Computed values

[DD-RSH-CAM with spin-orbit coupling] chalcopyrite copper gallium telluride: theoretical band gap = 1.48 eV; vs experiment: band gap 1.24 eV (300 K, p-type)
[DFT-r2SCAN] Bi12NiIn3O28 (bismuth nickel indium oxide) in P1: theoretical band gap = 0.92 eV
[r²SCAN+rVV10] GdS2H in P21/c: theoretical band gap = 2.49 eV
[GW (G₀W₀@r²SCAN)] MgAl2SiN4 in Pc: theoretical band gap = 6.17 eV
[an optimally tuned hybrid with spin-orbit coupling] ZnHfN2 (zinc hafnium nitride) in P3m1: theoretical band gap = 3.33 eV
[HSE06+D3] Ge2Sb2Se5 in P-3m1: theoretical band gap = 0.20 eV
[DFT-r2SCAN] ScSnO (scandium tin oxide) in P4/nmm: theoretical band gap = 0.00 eV
[DFT-HSE06] AuIr7N16 (gold iridium nitride) in P1: theoretical band gap = 0.00 eV
[DFT-HSE06] vanadium(V) oxide (V2O5) in Pmmn: theoretical band gap = 3.73 eV; vs experiment: optical gap 2.31 eV (powder, diffuse reflectance)
[DFT-HSE06] BiIn3S4 in Cc: theoretical band gap = 1.20 eV
[DD-r²SCANH with spin-orbit coupling] CuGa5Se8 (copper gallium selenide) in P-42m: theoretical band gap = 1.64 eV
[an optimally tuned hybrid with spin-orbit coupling] Ga2GeI8 in C2/m: theoretical band gap = 3.39 eV